Simulation summary

r²SCAN run on ordered YTa0.5Nb0.5O4 [C2, No. 5] finished: formation enthalpy = -3.52 eV/atom
PBE+rVV10L run on YIn2N3 [Immm, No. 71], (010) slab, 4.8 Å film finished: ionisation energy = 4.08 eV
PBE run on Hf2NbZr2N5 [C2/m] (remark: doubtful: the cell and its end members may not have kept one structure) finished: excess enthalpy over a mechanical mixture of C2/m Hf3Zr2N5 and C2/m Nb3Zr2N5 = -10.74 meV atom⁻¹
PBEsol run on La2MnGa6 [Fm-3m, No. 225] finished: net magnetization = 0.26 μ_B/atom
optB88-vdW run on ordered W0.5Mo0.5Si2 [C2/m, No. 12], (100) slab, 11.7 Å film finished: workfunction = 4.61 eV
rev-vdW-DF2 run on alpha-SnO [P4/nmm], sheet, 1 layer finished: cleavage energy Ecl = 0.41 J m⁻²
PBE run on monoclinic ZrO2 [P21/c], (001) surface, 7.8 Å film finished: electron affinity = 3.04 eV [measured: ZrO2 (phase not stated): electron affinity 2.4 eV]
revTPSS run on SnBiSbTe4 [R3m, No. 160], two-dimensional (2D) nanosheet, 1 layer (remark: doubtful: it includes the strain energy of another functional's geometry) finished: formation enthalpy = -0.22 eV/atom
r²SCAN run on SiGe [I-4m2], neutral Ge vacancy (next to 2 Ge and 2 Si), 30-atom cell finished: average outward displacement of the defect's nearest neighbors = -0.318 Å, maximum host-atom displacement = 0.456 Å
PBEsol run on RuRhAl2 [P4/mmm, No. 123] finished: bulk modulus B = 217 GPa
PBEsol run on CsCl-type MgRh [Pm-3m], (110) surface, 6.5 Å film finished: average nearest-neighbor distance = 2.627 Å, distance between the top and bottom atomic planes of the slab = 4.501 Å, minimum interatomic distance = 2.580 Å
PBEsol run on ScRuGe [P-62m, No. 189] finished: computed bandgap energy = 0.00 eV
PBE run on monoclinic YNbO4, (110) slab, 4.8 Å film finished: ionisation energy = 6.20 eV
rev-vdW-DF2 run on ZrSnS4 [P2/m], sheet, 2 layers finished: electron affinity = 6.58 eV
PBEsol run on Pt2CuAl [P4/mmm, No. 123], neutral missing copper atom (VCu), 32-atom cell finished: average outward displacement of the defect's nearest neighbors = -0.031 Å, maximum host-atom displacement = 0.056 Å
r²SCAN run on RuCoNiAl [F-43m], (110) surface, 4.1 Å film finished: workfunction = 4.64 eV
PBEsol run on CoPt3Ge2Si2 [Pm], neutral Pt-on-Co antisite, 32-atom cell finished: density of states N(E) averaged over approximately EF ± 0.4 eV = 0.267 states/eV per atom
PET-OMat-S (machine-learned potential) run on CoNiTi2O6 [R3, No. 146] (remark: not the ground state) finished: GH = 73.69 GPa, VRH-averaged elastic modulus E = 193.4 GPa, ω_max(Γ) of the simulation cell = 677.4 cm^-1, excess enthalpy over a mechanical mixture of R-3 NiTiO3 and R-3 CoTiO3 = 1.320 meV atom⁻¹, Poisson's ratio (Voigt–Reuss–Hill average) = 0.312, speed of sound (longitudinal, polycrystalline) = 7.417 km/s
PBE run on SnSiO4 [P2], N substituting for O (site 2 of 6), 8.33% N finished: total spin magnetic moment of the cell = 1 Bohr magnetons
LDA run on LaIn3 [Pm-3m, No. 221], (111) slab, 8.2 Å film finished: workfunction = 3.78 eV
MACE-MPA-0 (machine-learned potential) run on LaB2O4Cl [P-1, No. 2] finished: volume = 14.0 Å3/atom [measured: volume 13.53 Å³/atom (diffraction)]
PBEsol run on GaAlO3 [R3c, No. 161], (11-20) slab, 4.9 Å film finished: average nearest-neighbor distance = 1.832 Å, distance between the top and bottom atomic planes of the slab = 4.252 Å, minimum interatomic distance = 1.758 Å
r²SCAN run on SrNbO3 [R-3m, No. 166] finished: density of states N(E) averaged over approximately EF ± 0.4 eV = 0.234 states/eV per atom
HSE06@PBE run on Cd2SeTe [P-4m2], neutral Cd-on-Te antisite, 32-atom cell finished: computed width of the largest electronic gap close to EF = 1.120 eV, computed HOMO-LUMO gap = 1.120 eV